C5 Cr1 Si3 Ti1 (P3m1) by SevenNet-0 (machine-learned potential) -> V/N 10.8 A^3/atom
Mg4 S1 Te3 (Pmn2₁) by TPSS -> m_h* (harmonic average over directions) 0.834 m0
Ag1 P1 Y1 (P6̄m2) by PBEsol -> K_0 103 GPa
Ca2 S1 Se1 (R3̄m) by PET-OMat-S (machine-learned potential) -> V/N 24.9 A^3/atom
Hf1 Nb1 Zn6 (P4/mmm) by optB86b-vdW -> theoretical band-gap energy 0.00 eV
potassium ozonide (KO₃) (P2₁) by PBEsol -> V/N 15.3 A^3/atom [measured: KO3 (I4/mcm): volume 16.64 Å³/atom (253 K, diffraction)]
SrZr2Pt2 (I4/mmm) by r2SCAN -> mean density of states in a window of roughly ±0.2 eV centred on E_F 0.511 states/eV per atom, polarization-averaged intraband plasma energy 3.487 eV, ω_p (basal plane) 3.551 eV, c-axis unscreened plasma energy 3.354 eV, orientation-averaged ρλ product 19.22 10⁻¹⁶ Ω m², resistivity–mean free path product in the basal plane 19.34 10⁻¹⁶ Ω m²
RbMgSb (P4/nmm), at 1.5 GPa by r2SCAN -> softest optical mode frequency at q = 0 (negative if unstable) 66.60 cm-1, average high-frequency dielectric constant 6.516, long-wavelength index of refraction (isotropic average) 2.553
ScIn2Te2S2 (Cm) by r²SCAN+SOC -> mean density of states in a window of roughly ±0.2 eV centred on E_F 0.350 states/eV per atom
Mg2 S3 Te1 Zn2 (Amm2) by r2SCAN -> total (electronic + ionic) dielectric constant 8.2
Cd1 Pb2 S3 (Immm) by r2SCAN (remark: doubtful) -> electron effective mass m* 0.26 m0
Al1 In1 Zr2 (P4/mmm), +1% biaxial strain in the (100) plane by PBEsol -> softest optical mode frequency at q = 0 (negative if unstable) 98.61 cm-1